Computed values

barium gadolinium niobate (Ba2GdNbO6) (space group I4/m, no. 87)
functional: r²SCAN
cohesive energy (Ec): 6.50 eV per atom

Cu3N (space group Pm-3m), on the r2SCAN structure
functional: r2SCAN with spin-orbit coupling
calculated bandgap: 0.2 eV
expt.: optical gap = 1.92 eV (anti-ReO3, UV-vis absorption)

ruthenium diselenide (RuSe2) (space group Pa-3, no. 205), structure from r2SCAN relaxation
functional: an optimally tuned hybrid with spin-orbit coupling
calculated bandgap: 0.7 eV
expt.: band gap = 0.9 eV

chalcopyrite ZnSnAs2 (space group I-42d)
functional: rev-vdW-DF2
atomic volume: 26 Å³ per atom
expt.: volume = 25.04 Å³/atom (diffraction)

ZrSiS (space group P4/nmm)
functional: PBE+D3
atomic volume: 17 Å³ per atom
expt.: volume = 16.86 Å³/atom (diffraction)

monoclinic thorium dicarbide
functional: HSEsol
lattice constant a: 6.715 angstrom
unit-cell parameter b: 4.160 angstrom
unit-cell parameter c: 6.677 angstrom
angle between the a and c axes: 102.88 °
expt.: a = 6.691, b = 4.231, c = 6.744 Å (monoclinic C2/c, powder, on the paper's own axes)

Ti4Ni2O (space group Fd-3m)
functional: rev-vdW-DF2
lattice constant a: 11.252 angstrom
expt.: a = 11.328 Å (X-ray and neutron powder diffraction)

Mn3Al2Si3O12 (space group Ia-3d, no. 230)
functional: r²SCAN
cohesive energy (Ec): 6.04 eV per atom

rhombohedral arsenic
functional: HSE06+D3
G_iso: 52.8 GPa
Young's modulus (isotropic average): 124 GPa
polycrystalline Poisson's ratio ν: 0.177
stiffness matrix element C11: 176 GPa
stiffness matrix element C12: 44.8 GPa
stiffness matrix element C13: 32.4 GPa
expt.: Young's modulus = 39.8 GPa, C11 = 123.6 GPa (α-As), C12 = 19.7 GPa (α-As), C13 = 64.3 GPa (trigonal, single crystal, 298 K)

columbite cobalt niobate, structure from r2SCAN relaxation
functional: HSE06
remark: on the structure from r²SCAN, of the electrons alone, at long wavelengths
refractive index: 2.24
optical birefringence: 0.121

Y3Ga5O12 (space group Ia-3d)
functional: revTPSS
bulk modulus: 165 GPa
expt.: bulk modulus = 175 GPa (garnet, single crystal, from measured elastic constants, Brillouin scattering)

antimony(III) fluoride (SbF3) (space group Ama2, no. 40)
functional: PBEsol
lattice constant a: 7.030 angstrom
unit-cell parameter b: 7.432 angstrom
unit-cell parameter c: 4.981 angstrom
expt.: a = 7.26, b = 7.46, c = 4.95 Å (diffraction, on the paper's own axes)

rock-salt potassium bromide
functional: r2SCAN+rVV10
NAC-corrected ω_max at Γ: 169 cm⁻¹
long-wavelength LO phonon frequency ωLO: 169 cm⁻¹
expt.: zone-centre LO phonon = 165 cm⁻¹ (infrared reflectivity oscillator fit)

calcite-type GaBO3 (space group R-3c)
functional: revPBE
calculated bandgap: 3.6 eV

Cd4P2I3 (space group Pbca, no. 61), cell and ions relaxed in r2SCAN+rVV10
functional: TASK
calculated smallest direct gap: 2.74 eV

hexagonal tungsten carbide (space group P-6m2, no. 187)
functional: LDA
bulk modulus: 425 GPa
expt.: bulk modulus = 443 GPa (α-WC)

berthierite (FeSb2S4) (space group Pnma)
functional: PBE
lattice constant a: 11.292 angstrom
unit-cell parameter b: 3.638 angstrom
unit-cell parameter c: 13.839 angstrom
expt.: a = 11.401, b = 3.758, c = 14.148 Å (diffraction, on the paper's own axes)

anatase (titania)
functional: HSE06
calculated bandgap: 3.7 eV
expt.: band gap = 3.2 eV (anatase, bulk value)

filled skutterudite PrFe4P12
functional: revPBE
remark: 4f moments left out
m_spin(Fe): 0.00 Bohr magnetons

KInS2 (space group C2/c), on the r2SCAN+rVV10 structure
functional: PBE0
calculated smallest direct gap: 3.93 eV

skutterudite iridium triarsenide
functional: OFR2
bulk modulus: 149 GPa
expt.: bulk modulus = 150 GPa (skutterudite)

NbN (space group Fm-3m)
functional: SCAN
stiffness matrix element C33: 716 GPa
stiffness matrix element C44: 75.4 GPa
stiffness matrix element C66: 75.4 GPa
expt.: C44 = 117 GPa (295 K, neutron scattering)

cubic double perovskite barium magnesium tungstate
functional: vdW-DF-cx
lattice constant a: 8.089 angstrom
expt.: a = 8.101 Å (single crystal, 100 K, single-crystal X-ray diffraction)

LuNiC2 (space group Amm2, no. 38)
functional: OFR2
lattice constant a: 3.442 angstrom
unit-cell parameter b: 4.457 angstrom
unit-cell parameter c: 5.914 angstrom
expt.: a = 3.447, b = 4.473, c = 5.979 Å (orthorhombic CeNiC2-type, Amm2 setting, powder XRD, on the paper's own axes)